[HISS] HfTa₃C₄ [Cmmm]: DOS within ~0.2 eV of EF = 0.218 states/eV per atom, G_Hill = 250.0 GPa, VRH Young's modulus = 603.0 GPa, Poisson's ratio νH in the Hill approximation = 0.206, vL (polycrystal) = 6.886 km s⁻¹, aggregate shear-wave velocity VS = 4.190 km s⁻¹
[r2SCAN+SOC] Ti₅WCu₂ [I4/mmm]: DOS within ~0.2 eV of EF = 1.225 states/eV per atom
[r2SCAN meta-GGA] La₂AgCu₃ [Pmm2]: DOS within ~0.2 eV of EF = 0.622 states/eV per atom, direction-averaged Drude plasma frequency = 4.700 eV, direction-averaged resistivity scaling figure of merit (ρ0λ) = 13.15 10⁻¹⁶ Ω m²
[r2SCAN+D4] As4Te3 [R-3m], at 1.5 GPa: DOS within ~0.2 eV of EF = 0.096 states/eV per atom
[HSE06 hybrid DFT] ScRh₂Ni [P4/mmm]: DOS within ~0.2 eV of EF = 0.685 states/eV per atom, ⟨vF⟩ = 4.757 10⁵ m/s, G_Hill = 86.74 GPa, VRH Young's modulus = 225.7 GPa, single-crystal elastic constant C11 = 273.1 GPa, single-crystal elastic constant C12 = 136.7 GPa
[vdW-DF3-opt1] SrMgZnGa₂ [I4̄m2], P = 4 GPa: DOS within ~0.2 eV of EF = 0.402 states/eV per atom
[HSE12s] BaMgRh₂N₂ [P4/mmm]: DOS within ~0.2 eV of EF = 0.270 states/eV per atom, G_Hill = 37.87 GPa, VRH Young's modulus = 100.9 GPa, single-crystal elastic constant C11 = 119.9 GPa, single-crystal elastic constant C12 = 36.76 GPa, single-crystal elastic constant C13 = 38.59 GPa
[GGA-PBEsol] ordered Hf₀.₅Ti₀.₅Zn₂ [Pmmm]: DOS within ~0.2 eV of EF = 0.818 states/eV per atom, G_Hill = 71.48 GPa, VRH Young's modulus = 178.6 GPa, direction-averaged Drude plasma frequency = 4.194 eV, direction-averaged resistivity scaling figure of merit (ρ0λ) = 10.43 10⁻¹⁶ Ω m², Poisson's ratio νH in the Hill approximation = 0.249
[HISS] Sr3ZnMg3Si2 [P-62m], on the lattice of Sr3ZnAl3Si2: DOS within ~0.2 eV of EF = 0.520 states/eV per atom
[LDA (VWN)] RbBC [P6₃/mmc]: DOS within ~0.2 eV of EF = 0.087 states/eV per atom
[HSE12+SOC] V₃Mo₂ [I4/mmm]: DOS within ~0.2 eV of EF = 0.739 states/eV per atom
[DFT-LDA] body-centered cubic tantalum: DOS within ~0.2 eV of EF = 1.314 states/eV per atom, ⟨vF⟩ = 6.217 10⁵ m/s, direction-averaged Drude plasma frequency = 9.443 eV, direction-averaged resistivity scaling figure of merit (ρ0λ) = 3.976 10⁻¹⁶ Ω m²; vs experiment: plasma energy = 7.2 eV (295 K, Drude fit)
[optB88-vdW] Mg₂NiAu₃ [R3̄m]: DOS within ~0.2 eV of EF = 0.540 states/eV per atom
[MS-PBEl] Ti₂RhPtSi₂ [P6̄m2]: DOS within ~0.2 eV of EF = 0.652 states/eV per atom
[r2SCAN+rVV10] Mg₂Co₃Ga [R3̄m], under biaxial strain of +2% in the (0001) plane, other dimensions fixed: DOS within ~0.2 eV of EF = 0.362 states/eV per atom, spin polarisation near the Fermi level = -23.01 %, maximum local spin moment = 1.635 μ_B, strain energy = 10.18 meV atom⁻¹, mean in-plane stress (negative in compression) = 5.513 GPa
[rev-vdW-DF2] Ta₂NbAsP₂ [Amm2], -2% axial strain in the [001] direction: DOS within ~0.2 eV of EF = 0.163 states/eV per atom, strain energy = 4.266 meV atom⁻¹, uniaxial stress (tension positive) = -4.112 GPa